Formula	Symmetry	Theory	Remark	Formation energy [eV per atom]	measured
PtAgWV	Pmmm, No. 47	PBEsol	-	0.13	-
GaCoLa2	R3m, No. 160	r²SCAN+rVV10	-	-0.25	-
Ti2SiMoC4	P3m1, No. 156	r²SCAN	-	-0.11	-
ZnPb3Te4	C2/m, No. 12	optB86b-vdW	doubtful: it includes the strain energy of another functional's geometry	-0.31	-
Be2Ge2P3Sb	C2, No. 5	PBEsol+SOC	-	-0.16	-
ordered Ga0.5Al0.5N	P3m1, No. 156	LDA	-	-1.19	-
CuNiIrBa	R3m, No. 160	rMS-RPBEl	-	-0.03	-
ScCaS2	R-3m, No. 166	PBEsol	-	-2.09	-
ordered Mg0.5Zn0.5Se	Pna21, No. 33	PBEsol	-	-0.93	-
As4Se5	P21/m, No. 11	r²SCAN+D3(BJ)	-	-0.10	-
α-rubidium azide	-	RPA@r²SCAN	-	-0.02	formation enthalpy = -0.2929 kJ/mol (thermochemical measurement)
Cu2AuMg3	P-3m1, No. 164	rSCAN	-	-0.26	-
ScIrGa5	P4/mmm	r²SCAN	-	-0.56	-
TaAlPb2O6	Fm-3m, No. 225	SCAN+rVV10	-	-2.48	-
Pb2Ge2STe3	R3m, No. 160	optB88-vdW	doubtful: it includes the strain energy of another functional's geometry	-0.30	-
GaAl2Zr	I4/mmm, No. 139	r²SCAN	-	-0.53	-
AlNiMo3Nb3	Pmm2, No. 25	PET-OMat-S (machine-learned potential)	-	-0.11	-
LiMgPdSn-type CoFeVSi	-	r²SCAN-L	-	-0.44	-
GaInCuLiTe4	I-4, No. 82	PBEsol	-	-0.39	-
AgRbBr2	P4/nmm, No. 129	r²SCAN+D3(BJ)-ATM	-	-1.34	-
Sn3WS3Se5	P3m1, No. 156	rVV10	-	-0.30	-
InPt5P	P4/mmm, No. 123	vdW-DF3-opt1	-	-0.44	-
PbSn2Si5	Cmm2, No. 35	HSE06	doubtful: it includes the strain energy of another functional's geometry	0.24	-
LiHTe	Ama2, No. 40	r²SCAN	-	-0.50	-
BiAgCd	P63mc, No. 186	r²SCAN	-	0.10	-
Ba2ZrTiN4	I-4	r²SCAN	-	-1.45	-
RuNbZrC	P-6m2, No. 187	r²SCAN	-	-0.49	-
TaW3	P4/mmm, No. 123	PET-OMAD-S (machine-learned potential)	-	-0.06	-
CsRb2MnO4	I-4	HSE06	-	-1.49	-
Ba2HfZrP4	P2/m	r²SCAN	-	-1.34	-
MgSi2	R-3m, No. 166	r²SCAN	-	0.03	-
VLiCsKTe4	I-4, No. 82	LDA	-	-0.63	-